Simulation summary

IrMnGe in P63/mmc by r²SCAN → formation energy per atom -0.35 eV atom⁻¹
Y5O4F7 in Aem2 by r²SCAN0 → formation energy per atom -4.35 eV atom⁻¹
VTl3O4 in R3m by GGA-PBE → formation energy per atom -1.54 eV atom⁻¹
Fe2ZnK4GeO8 in P1 by r²SCAN → formation energy per atom -1.83 eV atom⁻¹
Rb2Cs2SeS3 in Pmm2 by r²SCAN → formation energy per atom -1.10 eV atom⁻¹
NbHfLuO6 in Pc by GGA-PBE → formation energy per atom -3.18 eV atom⁻¹
Cu2BaS2 in P-3m1 by r²SCAN → formation energy per atom -1.04 eV atom⁻¹
CsGeCl3 in R3m by r²SCAN+rVV10 → formation energy per atom -1.48 eV atom⁻¹
Ta3SI6Br in P3m1 by r²SCAN+rVV10 → formation energy per atom -0.70 eV atom⁻¹
Ni5Th in P6/mmm by r²SCAN → formation energy per atom -0.36 eV atom⁻¹ [expt.: formation enthalpy = -209 kJ/mol (give or take 0.02, by direct synthesis calorimetry)]
TaIrSi in Pnma, no spin by GGA-PBE → formation energy per atom -0.81 eV atom⁻¹
Bi2Sc2Hf3S12 in C2/m by r²SCAN+rVV10 → formation energy per atom -1.51 eV atom⁻¹